PBEsol predicts that a 2D slab of GaSe (gallium(II) selenide) (+1% uniaxial strain along a shortest lattice vector) has an ionization potential (IP) of 5.86 eV.

PBEsol predicts that ordered Sn0.5Si0.5O2 (F222, no. 22) has a formation energy per atom of -1.86 eV atom⁻¹.

PET-MAD-S 1.6 (machine-learned potential) predicts that LiFeP (P4/nmm) (+3% uniaxial strain along [001]) has a lowest Γ-point phonon frequency excluding acoustic modes (imaginary reported as negative) of 244.6 cm^-1.

PBEsol gives TiMo3 (R-3m, no. 166) (remark: without LO-TO splitting) a highest optical phonon frequency at Γ of 281 cm^-1.

PBE gives a 2D slab of Pt3Se4Te2 (+2% biaxial strain in its plane) a WF of 4.78 eV.

PBE predicts that Ga2In3BN6 (Cm, no. 8) has a mh* (harmonic average over directions) of 0.180 mₑ.

GFN1-xTB (tight binding) predicts that Sn2Si5C2Ge5 (R3m) (+2% uniaxial strain along [0001], other dimensions held) has a DOS near EF (about ±0.4 eV) of 0.165 states/eV per atom.

LDA gives ZnGeN2 (zinc germanium nitride) (R-3m, no. 166) (remark: doubtful: it includes the strain energy of another functional's geometry) a formation energy per atom of -0.10 eV atom⁻¹.

revPBE predicts that CdHgSe2 (P-4m2) has a cell volume per atom of 31.5 Å³ per atom.

WC predicts that TiCo (Pm-3m, no. 221) (remark: doubtful) has a net magnetization of 0.34 Bohr magnetons per atom.

PBE predicts that KBiO3 (potassium bismuthate) (Pm-3m, no. 221) (on the lattice of KNbO3) (remark: doubtful) has a DOS near EF (about ±0.2 eV) of 0.187 states/eV per atom.

r2SCAN gives TaWMoN3 (P3m1, no. 156) a DOS near EF (about ±0.2 eV) of 0.483 states/eV per atom.

PET-MAD-S 1.6 (machine-learned potential) predicts that ScGaSb2 (R-3m, no. 166) has a bulk modulus of 63 GPa.

HSE06@PBE predicts that Sr2AlTaO6 (strontium aluminum tantalate) (P4/mmm, no. 123) (+1.5% biaxial strain in the (001) plane) has a calculated Eg^dir of 3.474 eV.

CHGNet 0.3.0 (machine-learned potential) gives GdPt4In (F-43m) (+0.75% biaxial strain in the (001) plane) a cell volume per atom of 18.9 Å³ per atom.

PBE predicts that Bi2AlFeO6 (R3, no. 146) has a cell volume per atom of 12.3 Å³ per atom.

PBE predicts that In2ScAlO6 (Cm) (-3% uniaxial strain along [100]) has a me* of 0.30 mₑ.

rigid-ion Morse (force field) gives MgZn2O3 (Cc, no. 9) an energy difference ΔE with respect to the Imm2 ordered configuration of -0.077 meV per atom.

SCAN gives TiPtNi2Si4 (Pm, no. 6) (on the lattice of ZrPtNi2Si4) a DOS near EF (about ±0.2 eV) of 0.448 states/eV per atom.

PBEsol0 gives KAuS (Cmcm, no. 63) (-1.6% uniaxial strain along [001]) a calculated electronic band gap of 3.29 eV.

LDA gives InAl2N3 (Immm, no. 71) a lowest Γ-point phonon frequency excluding acoustic modes (imaginary reported as negative) of 41.95 cm^-1.

GW (G0W0@PBE) predicts that Zr2Fe2AsI (R3m, no. 160) (at 10 GPa) has a calculated Eg^dir of 0.744 eV.

HSEsol predicts that LiTaO3 (lithium tantalate) (P4/mbm, no. 127) has a calculated electronic band gap of 3.71 eV. Measurements on LiTaO3 (R3c) find a band gap of 4.71 eV (UV absorption edge).

MACE-MPA-0 (machine-learned potential) predicts that LuScO3 (lutetium scandate) (C2/m, no. 12) has a cell volume per atom of 13.2 Å³ per atom.